First-principles data

Al$_{6}$BAs$_{7}$ [R3m, No. 160], V$_\text{As}$ (q = 0) (site 4 of 7), 56-atom supercell | HLE16 (remark: doubtful) | cell spin magnetic moment: 1.003 μB
Nb-Pd compound NbPd$_{4}$ [I4/m, No. 87], (100) facet, d$_{slab}$ = 9.4 Å | r²SCAN | surface energy σ: 2.1 J/m2
lithium aluminum gallium oxide Li$_{3}$AlGa$_{2}$O$_{6}$ [Cm, No. 8], (010) facet, d$_{slab}$ = 4.6 Å | PBEsol | electron affinity χ: 3.8 eV
indium manganese zirconium selenide In$_{2}$MnZr$_{2}$Se$_{6}$ [C2/m, No. 12] | HSE06 | calculated bandgap: 0.6 eV
Zr6RhAs2 [P31m], neutral Zr vacancy (13-fold site), 27-atom cell, from the pure elements | r²SCAN | energy of formation: 2.9 eV
hafnium tantalum silicide HfTa$_{3}$Si$_{2}$ [Fmm2, No. 42], (110) facet, d$_{slab}$ = 6.6 Å | HSE06 (remark: doubtful: it includes the strain energy of another functional's geometry) | surface energy σ: 2.7 J/m2
Co3CuAl4 [P4/mmm], neutral Al vacancy (13-fold site), 32-atom cell | LDA | density of states within about 0.4 eV of the Fermi energy: 0.450 states/eV per atom
NbW3S2Se6 [Imm2] | optB86b-vdW | density of states within about 0.4 eV of the Fermi energy: 0.353 states/eV per atom
UGeTe [I4/mmm] | r²SCAN | density of states within about 0.4 eV of the Fermi energy: 1.040 states/eV per atom | spin polarisation near the Fermi level: 72.42 % | maximum spin magnetic moment on a single atom: 2.120 μB [experimental value: ordered moment = 1.5 μB (for U, 4 K, neutron powder diffraction)]
Ga2Al4P3As3 [P3m1], Ge substituting for Ga (site 1 of 2), 1 in 8 | HSE06 | calculated energy of the lowest unoccupied state relative to the highest occupied state: 0.000 eV
CdGeO$_{3}$ perovskite [Pnma, No. 62], (001) facet, d$_{slab}$ = 10.5 Å | HSEsol+SOC | ionization energy: 7.6 eV
Co-Ni-Al compound Co$_{2}$NiAl$_{5}$ [I4mm, No. 107], (100) facet, d$_{slab}$ = 5.9 Å | PBEsol | surface energy σ: 1.7 J/m2
alpha-Sn, Zn$_\text{Sn}$, on 1 of 32 sublattice sites | r²SCAN | a-axis lattice constant: 6.530 Å | avg. dopant–NN distance (4 neighbors): 2.613 Å | atomic volume change ΔΩ/Ω$_{0}$: -1.672 %
Mo-Cu-Pt compound Mo$_{6}$CuPt [Pm$\bar{3}$, No. 200] | PBEsol | Debye temperature Θ$_{D}$ from the average sound velocity: 418.1 K
thallium nickel gallium fluoride TlNiGaF$_{6}$ [P312, No. 149], Ni$_\text{i}$ (q = 0), 27-atom supercell | r²SCAN | cell spin magnetic moment: 6 μB | maximum spin magnetic moment on a single atom: 1.739 μB
CdAlAsSe [R3m, No. 160], Sn$_\text{Al}$, on 1 of 7 sublattice sites | TASK | calculated widest band gap in the vicinity of the Fermi level: 1.887 eV | calculated energy of the lowest unoccupied state relative to the highest occupied state: 0.000 eV